Q: What does MACE-MPA-0 (machine-learned potential) give for rhombohedral Cu2NiPt (R-3m, no. 166)?
A: The mean atomic volume is 13 Å3/atom.

When TaVO5 (Pnma) at ambient pressure is measured, the volume is 16.19 Å³/atom (diffraction).
Q: What does LDA give for TaVO5 (P2/m) (at 15 GPa)?
A: The mean atomic volume is 11 Å3/atom.

Experiment gives BaTiO3 (Amm2) a volume of 12.85 Å³/atom (diffraction).
Task: estimate the MACE-MPA-0 (machine-learned potential) result for orthorhombic perovskite barium titanate.
Answer: mean atomic volume 13 Å3/atom

Q: What does PBEsol give for orthorhombic Al2CuO2S2 (Imma, no. 74)?
A: The mean atomic volume is 13 Å3/atom.

Q: What does revPBE give for HfWMo2N4 (P2/m) (at 8 GPa)?
A: The mean atomic volume is 10 Å3/atom.

Experiment gives unstrained NiAl (Pm-3m) a volume of 11.96 Å³/atom (diffraction).
Q: What does r2SCAN give for CsCl-type nickel monoaluminide (under uniaxial strain of -1.6% in the [001] direction)?
A: The mean atomic volume is 12 Å3/atom.

Q: What does PET-OMat-S (machine-learned potential) give for rhombohedral Hg6Cd2SeSTe6 (R3m, no. 160)?
A: The mean atomic volume is 35 Å3/atom.

Q: What does PET-OMat-S (machine-learned potential) give for trigonal MoZrN2 (P-3m1, no. 164)?
A: The mean atomic volume is 11 Å3/atom.